We ran r²SCAN+rVV10 on Rb7K2Pt2C4I5 (No. 11) and found that its volume is 37.0 Å³ per atom.
When a (010)-oriented ScSn2SbS6 surface (No. 4) is calculated with r²SCAN+rVV10, the surface energy is 0.23 J/m².
When Sn2Sb2O5 (No. 14) is calculated with r²SCAN+rVV10, the volume is 15.2 Å³ per atom.
When NiCr3O6 (No. 146) (transition: Néel) is calculated with HSE06 fit to orders, the mean-field Néel temperature by the fit to orders in HSE06 is 190 K and the Curie-Weiss temperature by the fit to orders in HSE06 is -13 K.
When a (100)-oriented LuBi2Pa3O12 surface (No. 12) is calculated with DFT-r2SCAN, the surface energy is 0.77 J/m².
We ran DFT (LDA) on CeIr2 (Fd-3m) (compare: elements) and found that its volume in LDA is 17.46 Å³ per atom, its formation energy in LDA is -0.719 eV per atom and its largest moment on an atom in LDA is 0.00 μB.
We ran DFT-r2SCAN on a (100)-oriented KSb surface (No. 14) and found that its ionization energy is 2.82 eV.
When CaY2HfSe6 (C2) is calculated with DFT-r2SCAN, the density is 5.05 g/cm³, the energy above competing phases is 13 meV/atom and the cohesive energy is 5.20 eV/atom.
We ran DFT-r2SCAN on LiCuMn3Se4 (No. 156) and found that its shear modulus is 15 GPa and its Young's modulus is 41 GPa.
When Ga3C (No. 191) is calculated with DFT-r2SCAN, the density is 5.74 g/cm³, the energy above competing phases is 257 meV/atom, the cohesive energy is 3.78 eV/atom and the states at Fermi level is 0.33 per eV per atom.
When Mn5Te8 (No. 216) is calculated with DFT-r2SCAN, the magnetic moment is 1.46 μB per atom.
When Ba2NiIrO6 (No. 166) is calculated with DFT-r2SCAN (remark: the magnetic order is undecided), the magnetic moment is 0.30 μB per atom.
We ran AFQMC on cohesion (against r²SCAN) on rocksalt aluminum nitride and found that its correction by AFQMC to the cohesive energy is 0.01 eV per atom.
When Ti2RuO6 (No. 113) is calculated with r²SCAN+U, the lead of the best altermagnetic order over the best other is -0.4 meV per magnetic atom.
When ScAlCO (P63mc) is calculated with DFT-r2SCAN, the formation energy is -1.93 eV per atom.
When a (100)-oriented LiZnAsSe4 surface (No. 82) is calculated with DFT-r2SCAN, the ionization energy is 6.12 eV.
When Ga8Si (No. 12) is calculated with DFT-r2SCAN, the volume is 19.6 Å³ per atom.
We ran DFT-r2SCAN on Zn3BN3 (No. 174) and found that its formation energy is -0.20 eV per atom.
When niobium dioxide (No. 62) is calculated with DFT-r2SCAN, the formation energy is -2.63 eV per atom. Experiment gives NbO2 (I41/a) a formation enthalpy of -796 kJ/mol (298 K, thermochemical tables).
We ran r²SCAN+rVV10 on VSb3S6 (No. 31) and found that its largest atomic moment is 1.92 μB, its magnetisation is 0.10 T and its lead of parallel spins over the best other order is 2 meV per magnetic atom.
When NiHf2O5 (No. 63) is calculated with r²SCAN+U, the calculated least direct gap is 1.15 eV.
We ran r²SCAN+rVV10 on a (010)-oriented CdBr3Cl2 surface (No. 2) and found that its surface energy is 0.19 J/m².
We ran spin-polarised G₀W₀@HSE06 on Cu2MnGeO4 (No. 31) (start: HSE06) and found that its margin from the conduction edge up to the lowest empty d level by G0W0 from HSE06 is 3.51 eV.
We ran the RPA on the spins' coupling (on r²SCAN+U's orbitals) on Ba2BiFeO6 (No. 225) and found that its lead of parallel spins by the RPA is -97 meV per magnetic atom.